First-principles data

CdZn4SSe4 [I-4m2] by hybrid DFT (HSE06) => theoretical lowest direct band-gap energy E_dir 2.211 eV
ScTaO4 [I41/amd] by r²SCAN0 => theoretical lowest direct band-gap energy E_dir 6.741 eV
In2Al3N5 [R-3m, no. 166], at 2.5 GPa by DFT (PBEsol) => V/N 9.9 Å3/atom
Pb3Si2Ge [Cm, no. 8] by HISS => theoretical band-gap energy 0.00 eV
SrAl2S2Se2 [Cccm, no. 66] by DFT (r2SCAN) => theoretical band-gap energy 3.97 eV
barium metatantalate (BaTa2O6) [P-31m, no. 162], +3% biaxial strain in the (11-20) plane by DFT (r2SCAN) => ΔE vs. the undeformed cell 11.40 meV per atom, mean in-plane stress σ∥ (positive = tensile) 3.831 GPa
TiMoSi [Fmmm] by DFT (r2SCAN) => V/N 14.8 Å3/atom
aluminum antimonide (AlSb) [P63/mmc, no. 194], +2% biaxial strain in the (0001) plane by DFT (LDA) => V/N 23.1 Å3/atom [measured: unstrained AlSb (F-43m): volume = 28.86 Å³/atom (diffraction)]
MgCd2Zn3Te6 [P3m1, no. 156] by B3LYP => V/N 33.4 Å3/atom
Ti2GaN [P63/mmc, no. 194] by DFT (PBEsol) => V/N 12.7 Å3/atom
Sr2K2NiO2Se2 [I4/mmm, no. 139] by DFT (PBEsol) => D(E) averaged from about 0.2 eV below to about 0.2 eV above EF 0.515 states/eV per atom, spin polarization around the Fermi energy -78.96 %, VRH shear modulus G 20.41 GPa, isotropic Young's modulus in the Voigt–Reuss–Hill (VRH) scheme 54.48 GPa, elastic tensor component C11 72.16 GPa, elastic tensor component C12 59.95 GPa
MgCd3S2TeSe [Cm, no. 8] by MACE-MPA-0+D3(BJ) (machine-learned potential) => polycrystalline shear wave velocity 1.659 km/s, θD^el 184.2 K